DFT results

Compound	Symmetry	Case	Method	Remark	Result	observed
TiSb2	#129	-	r2SCAN	-	formation energy -0.26 eV per atom	-
MgRbAs	#129	-	PBEsol	doubtful	static dielectric constant 11.9	-
ZnCd2S3	#186	-	r2SCANh	-	theoretical smallest direct gap 2.371 eV	-
Hf2Zr2C	P4/mmm	-	r2SCAN	-	volume 19.3 Å³ per atom	-
AlRu3Ta2	#123	-	optB88-vdW	-	density of states within about 0.2 eV of the Fermi level 0.813 states/eV per atom	-
Pb3Ge2SeTe4	R3m	-	r2SCAN0	-	theoretical band gap 1.45 eV	-
ZnAuNb4C2	#187	at the lattice parameters of Nb4AuAlC2	PBEsol	-	theoretical band gap 0.00 eV	-
GaAl3Fe2	#5	-	SevenNet-0 (machine-learned potential)	-	shear modulus (Hill average) 25.63 GPa; Young's modulus (Hill average) 71.90 GPa; highest zone-centre vibration of the computed cell 393.5 cm⁻¹; energy of mixing from FeAl2 and FeGa2 in the Fddd structure -10.89 meV/atom; Poisson's ratio (Hill average) 0.403; longitudinal speed of sound in a polycrystal 5.296 km/s	-
Cu2BaO2	#141	pressurized to 3 GPa	PET-MAD-S 1.6 (machine-learned potential)	-	volume 15.8 Å³ per atom	Cu2BaO2 (I41/amd) at ambient pressure: volume = 16.48 Å³/atom (diffraction)
Al2SrC2	#164	-	r2SCAN+D3(BJ)	-	volume 14.0 Å³ per atom	-
L12 Co3Ti	-	-2.4% (110) biaxial strain	PBEsol	doubtful: the cells may be in different spin or electronic states, so their differences needn't come from the stated change	lowest optical phonon at the zone centre (negative if imaginary) 199.7 cm⁻¹	-
Sc3Se2S2	#12	+3% (001) biaxial strain, out-of-plane dimension fixed	MACE-MPA-0 (machine-learned potential)	without LO-TO splitting	highest zone-center phonon 252 cm⁻¹	-
K4SiGeP4	I222	+2% uniaxial strain along [001]	r2SCAN	-	lattice constant a 6.213 Å; lattice constant b 6.818 Å; lattice constant c 13.28 Å; density 2.250 g/cm³; mean distance to the nearest neighbour 2.713 Å; shortest distance from Ge to its first shell of neighbours 2.349 Å	-
PbSO	#18	-	LDA	-	volume 20.2 Å³ per atom	-
GaNbTiC	#187	-	PET-OMat-S (machine-learned potential)	-	shear modulus (Hill average) 99.67 GPa; Young's modulus (Hill average) 245.2 GPa; elastic constant C11 274.8 GPa; elastic constant C12 85.10 GPa; elastic constant C13 94.82 GPa; elastic constant C33 262.0 GPa	-
IrIn2	I4/mcm	-	optB88-vdW	doubtful	density of states within about 0.2 eV of the Fermi level 0.550 states/eV per atom	-